Experiment gives Si3N4 (P63/m) a volume of 10.42 Å³/atom (diffraction). We ran PBEsol on beta-trisilicon tetranitride and found that its volume is 10.5 Å³/atom.

When the (100) surface of α-LiSiNO (t_film = 7.8 Å) is calculated with WC (remark: doubtful: it includes the strain energy of another functional's geometry), the surface energy is 1.81 J/m2.

When the (110) surface of tetragonal Sc2GaN3 [I4/mmm] (t_film = 4.4 Å) is calculated with PBEsol, the ionization energy is 3.84 eV.

We ran PBE on S substituting for N in rock-salt HfN [Fm-3m] (1 in 16) and found that its density of states within about 0.4 eV of the Fermi level is 0.308 states/eV per atom.

When hexagonal BeZrB [P-6m2] is calculated with PBEsol, the density of states within about 0.4 eV of the Fermi level is 0.443 states/eV per atom.

We ran PBE on the (010) surface of orthorhombic lanthanum orthotantalate (t_film = 7.5 Å) and found that its ionization energy is 6.31 eV.

When Pb replacing In in hexagonal MnIn2TiO6 [P-6m2] (on 1 of 6 sublattice sites) is calculated with LDA, the substitution energy is 0.55 eV.

When the (010) surface of NbMn [Cmmm] (13.4 Å film) is calculated with LDA, the density of states within about 0.2 eV of the Fermi level is 1.242 states/eV per atom, the spin polarisation near the Fermi level is 5.36 % and the largest spin moment on one atom is 0.448 μB.

We ran MACE-MPA-0 (machine-learned potential) on the (11-20) surface of rhombohedral PdNi [R-3m] (t_film = 6.7 Å) and found that its surface energy is 1.69 J/m2.

When the (11-20) surface of rhombohedral Hg4ZnSe5 [R3m] (t_film = 8.7 Å) is calculated with PBE, the electron affinity is 4.71 eV.

We ran HSE06@PBE on the (110) surface of orthorhombic YAl2N3 [Cmc21] (t_film = 10.0 Å) and found that its electron affinity is 1.49 eV.

Experiment gives GaP0.6As0.4 (alloy, F-43m) a smallest direct gap of 2.16 eV (polycrystal, 1e+17 carriers per cm³, 300 K, electroreflectance). When the (11-20) surface of Ga5P3As2 [R3m] (4.0 Å film) is calculated with r2SCAN, the calculated smallest direct gap is 2.288 eV.

We ran HSE06 on a sheet of Ta2TeS3 (remark: doubtful: this k-mesh is coarse for a metal) and found that its work function is 5.55 eV.

When a two-dimensional (2D) nanosheet of rhombohedral CdP2SnS6 [R-3] (3 layers thick) is calculated with HSE06@PBE, the electron affinity is 3.72 eV.

In the lab, Ni (Fm-3m) shows a work function of 4.91 eV. We ran PBE on the (10-10) surface of hcp nickel [P63/mmc] (t_film = 8.6 Å) and found that its work function is 4.95 eV.

We ran PBEsol on monoclinic Ge2Sb2S5 [Cm] and found that its volume is 22.3 Å³/atom.

We ran PBE on the (001) surface of diamond-cubic germanium (7.1 Å thick hydrogen-passivated film) and found that its ionization energy is 4.94 eV.

We ran optB88-vdW on the (100) surface of tetragonal LaSi2NbO8 [I-4m2] (t_film = 3.4 Å) and found that its calculated band gap is 1.17 eV.

We ran r2SCAN on Cs replacing K in trigonal K3B2Nb3O12 [P31m] (on 1 of 6 sublattice sites) and found that its calculated widest gap near the Fermi level is 2.966 eV and its calculated gap between filled and empty levels is 2.966 eV.

We ran r2SCAN on rhombohedral Cu2InAlO4 [R-3m] and found that its lattice constant a is 3.067 Å and its lattice constant c is 34.73 Å.

We ran AM05 on the (100) surface of Pt3In5Ga [I-4m2] (4.5 Å film) (remark: doubtful: it includes the strain energy of another functional's geometry) and found that its surface energy is 0.98 J/m2.

When monoclinic Mg5CdO6 [C2/m] is calculated with SevenNet-0+D3(BJ) (machine-learned potential), the volume is 10.0 Å³/atom.

As measured, TaN (ε, hexagonal, P-62m) has a band gap of 0 eV (a metal, no gap). When theta-TaN [P-6m2] is calculated with LDA, the calculated band gap is 0.00 eV.

We ran PBE+D3(BJ) on a two-dimensional (2D) nanosheet of hexagonal gallium monosulfide [P63mc] (3 layers thick) and found that its electron affinity is 3.93 eV.